* tetragonal Mn4FeGe3 [No. 123]: HSEsol total magnetic moment per atom 2.3 Bohr magnetons per atom [measured: Mn0.8Fe0.2Ge0.6 (alloy, P63/mcm): saturation moment per atom = 1.312 μB (Sucksmith balance)]
* ReFeB2 [Amm2]: SevenNet-l3i5 (machine-learned potential) minimum optical phonon frequency ω_min at the Γ point (imaginary modes negative) 104.4 cm-1
* monoclinic Ca2N2S [No. 15]: LDA V/N 16 Å3/atom
* hcp elemental barium, initial space group Cmcm: HSE06 D(E) averaged from about 0.2 eV below to about 0.2 eV above EF 1.135 states/eV per atom
* monoclinic ordered Al0.5In1.5SSe2 [No. 8], lattice parameters set to AlGa3S2Se4 values: PBEsol (remark: without LO-TO splitting) highest Γ-point phonon frequency 480 cm-1
* monoclinic Al4AgCuSr2Si2 [No. 5]: PBEsol (remark: doubtful: it relaxed to a cell whose proportions differ from the given one's by over 8%) polycrystalline longitudinal sound velocity 5.678 km/s, aggregate shear-wave velocity VS 3.405 km/s, θD from elastic constants 416.3 K
* tetragonal Ga4As2BiP [No. 82]: r2SCAN a-axis lattice constant 5.777 Å, c lattice constant 11.54 Å, mass density 5.765 g/cc, mean nearest-neighbour distance 2.455 Å, minimum first-shell distance around Ga 2.406 Å, distance from gallium to the furthest atom in its first coordination sphere 2.663 Å
* orthorhombic ordered Hg0.4Zn0.6S0.4Te0.6 [No. 44], -1% [100] uniaxial strain: r2SCAN E_strain 0.528 meV per atom, applied uniaxial stress (σ > 0 for tension) -0.622 GPa
* tetragonal Al2AgNiRu [No. 107], (001) biaxial strain, ε = +1.5%: HSE06 computed band-gap energy 0.0 eV
* HfZrTi2Nb2N6 [Amm2]: HSE12s (remark: doubtful: the cell and its end members may not have kept one structure) excess enthalpy over a mechanical mixture of I4mm ZrTiNbN3 and I4mm HfTiNbN3 0.214 meV per atom
* AuGeBi [P3m1]: r2SCAN E_f 0.1 eV per atom
* Cs2CaCl4 [I4/mmm]: LDA V/N 32 Å3/atom
* monoclinic magnesium metastannate (MgSnO3) [No. 11], (001) biaxial strain, ε = +1.5%: optB88-vdW computed band-gap energy 1.5 eV [measured: MgSnO3 (phase not stated): optical gap = 3.38 eV (film, direct allowed, spray-deposited from 1:1 Mg:Sn solution, annealed at 500 C, Tauc plot)]
* In2AlP3 [P3m1]: r2SCAN computed minimum direct band gap 1.689 eV
* monoclinic Al2InAs2Sb [No. 6], lattice parameters set to GaAl2As2Sb values: B1WC computed minimum direct band gap 1.164 eV
* monoclinic MoNbTiSi6 [No. 3]: LDA (remark: doubtful: it includes the strain energy of another functional's geometry) E_f -0.6 eV per atom